Calculated properties

Task: estimate the PBE+D3(BJ)-ATM result for AlPO4 in I-4.
Answer: lowest optical phonon at the zone centre (negative if imaginary) 134.4 cm⁻¹

Q: What does r²SCAN give for PbAu2O4 in I41/a (remark: doubtful)?
A: The formation energy is -0.62 eV per atom.

Q: What does GGA-PBE give for VTaS₅ in I4mm (at 3 GPa)?
A: The volume is 29.4 Å³ per atom.

Task: estimate the HSE06@PBE result for a 2D sheet of ZrNBr (in the ZrNCl lattice).
Answer: computed smallest direct gap 3.360 eV

Q: What does GGA-PBEsol give for perovskite SnBaO₃?
A: The volume is 14.0 Å³ per atom.
In experiments on it, the volume is 13.87 Å³/atom (diffraction).

Task: estimate the GGA-PBEsol result for TiZrPb₂O₆ in Pmm2 (-1% (001) biaxial strain).
Answer: lattice constant a 3.967 Å, lattice constant b 7.853 Å, lattice constant c 4.353 Å, density 7.952 g/cm³, mean distance to the nearest neighbour 2.027 Å and shortest distance from Pb to its first shell of neighbours 2.470 Å

Task: estimate the GGA-PBEsol result for AlCoPtNi in Pmmm.
Answer: longest distance from Al to its first shell of neighbours 2.604 Å

Task: estimate the GGA-PBE result for barium monoferrite (Fe₂BaS₄).
Answer: largest spin moment on one atom 2.595 μB